Calculated properties

Compound, Space group, Method, Formation enthalpy [eV atom⁻¹], measured
SiSe₂, "P2₁/c, no. 14", r²SCAN+D3(BJ), -0.5, "SiSe2 (Ibam): formation enthalpy = -180 kJ/mol (298 K, thermochemical tables)"